r²SCAN predicts that neutral Li_{i} in zinc-blende GeC (space group F-43m) (32 atoms per supercell) (remark: doubtful) has a total spin magnetic moment of the cell of 0.314 μ_B and a maximum atom-resolved spin moment of 0.007 μ_B. SevenNet-0 (machine-learned potential) gives Pb_{Sn} in Nb2CSn MAX phase (1 out of 8) an energy of substitution of 0.6 eV. r²SCAN gives a neutral H interstitial in AuAgTe4 (space group P2/c) (24-atom cell, from the pure elements) (remark: doubtful: it includes the strain energy of another functional's geometry) a defect formation energy of 0.9 eV. SCAN gives O substituting for F in rutile MgF2 (space group P42/mnm) (under -2.4% of biaxial strain in the (001) plane, 25% O) a total spin magnetic moment of the cell of 1 μ_B and a maximum atom-resolved spin moment of 0.529 μ_B. As measured, ScSb (Fm-3m) has a volume of 25.14 Å³/atom (diffraction). PBE gives rock-salt ScSb (space group Fm-3m) a cell volume per atom of 26 Å³/atom. r2SCAN+rVV10 predicts that a sheet of MoSSe (space group P63mc) (2-layer slab) has a harmonic average of the effective mass of holes over crystal directions of 1.095 mₑ. PBEsol gives the (11-20) NbTaN2 surface (space group P-6m2) (4.4 Å thin film) an average nearest-neighbor distance of 2.023 angstrom, a film thickness (nucleus to nucleus) of 2.900 angstrom and a shortest interatomic distance of 1.982 angstrom. PBE predicts that Ta4ZrC5 (space group C2/m) has a near-Fermi-level density of states (DOS, window half-width ≈ 0.4 eV) of 0.291 states/eV per atom.